| formula | symmetry | method | formation energy from the elements [eV atom⁻¹] | measured |
|---|---|---|---|---|
| Lu5Ge3 | I4/mcm | r2SCAN | -0.78 | Lu5Ge3 (P63/mcm): formation enthalpy = -744.8 kJ/mol (298.15 K) |